Simulation summary

copper(I) dicyanamide (#63), (010) biaxial strain, ε = -1% | LDA (remark: doubtful: it relaxed to a cell whose proportions differ from the given one's by over 8%) | E<sub>strained</sub> − E<sub>unstrained</sub>: 0.527 meV/atom | average in-plane normal stress (+ tensile, − compressive): -0.629 GPa
Ag5 Eu1 (#216) | r²SCAN | heat of formation: -0.17 eV/atom
Cl1 Cs1 K2 O1 (#127) | r²SCAN | compression modulus: 20 GPa
AgHS (Aem2), +1.5% biaxial strain in the (100) plane | PET-OMat-S+D3(BJ) (machine-learned potential) | atomic volume: 17.9 Å^3/atom
Ge2 La1 Ru1 (#166), in the unit cell of LaNiGe<sub>2</sub> | r²SCAN (remark: doubtful) | ħω_p (directional average): 4.359 eV | free-carrier plasma energy in the ab plane: 5.125 eV | ħω_p,c: 2.118 eV
Ge1 Pd4 Si1 (#123) | r²SCAN (remark: without LO-TO splitting) | highest-frequency Γ mode without LO–TO splitting: 358 cm⁻¹
TiAlO3 (R-3), +1% biaxial strain in the (0001) plane, other dimensions held | PBEsol | magnetization M: 0.20 μB/atom
Cd1 Co2 P2 (#139), (100) biaxial strain, ε = +1.5% | vdW-DF3-opt1 | average DOS within approximately ±0.2 eV of the Fermi level: 0.645 states/eV per atom | E<sub>strained</sub> − E<sub>unstrained</sub>: 4.034 meV/atom | average in-plane normal stress (+ tensile, − compressive): 3.433 GPa
Br2 Cd1 F2 Rb2 (#139), in the unit cell of Rb<sub>2</sub>CdF<sub>2</sub>Cl<sub>2</sub> | PBEsol (remark: without LO-TO splitting) | highest-frequency Γ mode without LO–TO splitting: 311 cm⁻¹
C1 N1 Nb2 Ta2 (#156), (11-20) biaxial strain, ε = +1% | PET-OMat-S (machine-learned potential) (remark: without LO-TO splitting) | highest-frequency Γ mode without LO–TO splitting: 619 cm⁻¹
Ca1 K1 Rb1 Se4 Zn2 (#8) | TASK | calculated min. direct gap: 3.611 eV
Cu2Ag2SnSb (P4mm) | MACE-MPA-0 (machine-learned potential) | elastic tensor component C<sub>44</sub>: 20.41 GPa | Voigt-Reuss-Hill Poisson ratio ν<sub>VRH</sub>: 0.376 | longitudinal sound velocity v<sub>l</sub> (polycrystalline): 3.434 km/s | transverse elastic wave velocity in the polycrystal: 1.532 km/s | θ<sub>D</sub>^el: 193.9 K
As1 Ba4 Bi1 O1 (#107), in the unit cell of Ba<sub>4</sub>SbBiO | HSE06 | calculated VBM–CBM gap: 1.22 eV
Al2 Ga2 In1 Sb5 (#119) | PBEsol | elastic tensor component C<sub>33</sub>: 75.42 GPa | elastic tensor component C<sub>44</sub>: 34.87 GPa | Voigt-Reuss-Hill Poisson ratio ν<sub>VRH</sub>: 0.268 | H<sub>V</sub> (empirical estimate): 4.184 GPa | longitudinal sound velocity v<sub>l</sub> (polycrystalline): 4.147 km/s | transverse elastic wave velocity in the polycrystal: 2.335 km/s
Sc3HfCu2 (P4/mmm) | r²SCAN | atomic volume: 19.0 Å^3/atom
carbon dioxide (#62), under an applied pressure of 2 GPa | HSE06+D3 | calculated min. direct gap: 8.624 eV
Ru1 Te1 Ti1 (#216) | PBEsol | heat of formation: -0.56 eV/atom
In2 O5 Sr2 (#121) | r²SCAN | atomic volume: 16.1 Å^3/atom [lab value: In2 O5 Sr2 (Ima2): volume 15.46 Å³/atom (diffraction)]
Ba2AgAs (R-3m) | PBEsol | effective mass of electrons: 0.27 m_0
Mn1 O4 Zn3 (#215) | r²SCAN | magnetization M: 0.62 μB/atom
Nb4 Ta1 (#166), in the unit cell of TaMo<sub>4</sub> | PBEsol | softest optical mode frequency at q = 0 (negative if unstable): 138.8 cm⁻¹
O8 P2 Sr1 Zr1 (#147) | vdW-DF3-opt1 (remark: doubtful: this method may have relaxed the cell to another structure than the given one) | atomic volume: 13.5 Å^3/atom
Nb<sub>2</sub>CSb MAX phase (#194) | SCAN | average DOS within approximately ±0.2 eV of the Fermi level: 0.527 states/eV per atom
C1 Ge4 Sn3 (#156) | r²SCAN (remark: without LO-TO splitting) | highest-frequency Γ mode without LO–TO splitting: 571 cm⁻¹
Br2 Cs1 F2 Rb1 (#107) | HSE06 | compression modulus: 17 GPa
Li1 P1 Pb1 (#129) | r²SCAN | atomic volume: 20.6 Å^3/atom
Bi1 In2 S6 Sb1 (#31) | PET-OMAD-S (machine-learned potential) (remark: without LO-TO splitting) | highest-frequency Γ mode without LO–TO splitting: 310 cm⁻¹
At6 Ga1 In1 (#5) | HSE06+D3(BJ) | harmonic mean of the directional hole effective masses: 0.859 m_0 | modulus of rigidity (Hill average): 9.33 GPa | VRH-averaged elastic modulus E: 23.82 GPa | highest zone-center phonon frequency of the computed cell: 166.1 cm⁻¹ | E<sub>mix</sub> (ref. InAt<sub>3</sub> and GaAt<sub>3</sub>, both C2/m): 4.366 meV/atom | Voigt-Reuss-Hill Poisson ratio ν<sub>VRH</sub>: 0.277
Ga4 Ir1 La2 Pd1 (#38) | r²SCAN | softest optical mode frequency at q = 0 (negative if unstable): 61.90 cm⁻¹
In2 N5 Sc2 Y1 (#166) | HSE06 | calculated min. direct gap: 2.260 eV
Bi1 Sb1 Sc2 Se4 Te2 (#8) | r2SCAN+D3(BJ) | heat of formation: -1.07 eV/atom
K1 O2 Rb1 Tl2 (#8), (010) biaxial strain, ε = -0.8% | r²SCAN | atomic volume: 24.4 Å^3/atom